Simulation summary

| Crystal | Symmetry | Case | Theory | Volume [Å³/atom] | lab value |
|---|---|---|---|---|---|
| ScY2GaN4 | Cm, no. 8 | pressure: 7.5 GPa | DFT (PBEsol) | 13.9 | - |
| skippenite (Bi2Se2Te) | R-3m, no. 166 | - | rev-vdW-DF2 | 30.8 | volume = 29.43 Å³/atom (diffraction) |
| rock-salt ZnS | Fm-3m, no. 225 | - | DFT (PBEsol) | 15.8 | ZnS (4-layer polytype, P63mc): volume = 19.81 Å³/atom (diffraction) |
| cinnabar HgTe | - | - | PET-OMAD-S (machine-learned potential) | 29.9 | HgTe (F-43m): volume = 34.01 Å³/atom (diffraction) |